Calculated properties

CsBr2 (cesium bromide) [I4/mmm], (110)-oriented surface, 3.4 Å thin film by WC → ionization potential (IP) 5.27 eV
CsBrF6 [R-3m], (11-20)-oriented surface, 5.8 Å thin film by DFT-r2SCAN → ionization potential (IP) 8.27 eV
In2GaAlSe6 (indium gallium aluminum selenide) [C2/c], (010)-oriented surface, 8.2 Å thin film by HSEsol → ionization potential (IP) 6.29 eV
Pb3SeTe2 [Pmmn], (010) surface, 12.7 Å film by SG4 → ionization potential (IP) 4.45 eV
hematite (Fe2O3), (11-20)-oriented surface, 4.7 Å thin film by DFT-r2SCAN → ionization potential (IP) 5.79 eV; vs experiment: Fe2O3 (hematite (alpha, corundum type), R-3c): ionisation energy = 6.6 eV (film, photoelectron spectroscopy)
BaBi2O4 [R-3m], sheet, 2 layers by r2SCAN+rVV10 → ionization potential (IP) 4.70 eV
HfP2O6F2 [P-3m1], nanosheet, number of layers: 3 by rVV10 → ionization potential (IP) 8.10 eV
Cs2PbF6 (cesium lead fluoride) [P-3m1], (11-20)-oriented surface, 9.6 Å thin film by DFT-HSE06 → ionization potential (IP) 9.50 eV
K2NaNbSe4 (potassium sodium niobium selenide) [I-42m], (001)-oriented surface, 10.9 Å thin film by DFT-PBEsol → ionization potential (IP) 5.32 eV
CuC2NH2Br, sheet by r2SCAN+D3(BJ)-ATM → ionization potential (IP) 4.57 eV
SrCuCo2F8 [Cmmm], (010) surface, 10.8 Å film by PBEsol+U → ionization potential (IP) 5.96 eV
SrCuSeF [P4/nmm], (100)-oriented surface, 6.0 Å thin film by DFT-r2SCAN → ionization potential (IP) 3.16 eV
CdZn2STe2 [P3m1], (11-20)-oriented surface, 8.5 Å thin film by PBEsol+D3(BJ) → ionization potential (IP) 5.51 eV
InGa2N2As [P3m1], (11-20)-oriented surface, 7.1 Å thin film by DFT-r2SCAN → ionization potential (IP) 5.18 eV
Sn3PtS8 [P2/m], sheet, 2 layers by revTPSS → ionization potential (IP) 6.47 eV
Sr2Ca2SbBiO [I4mm], (100)-oriented surface, 4.8 Å thin film by r2SCAN+rVV10 → ionization potential (IP) 3.11 eV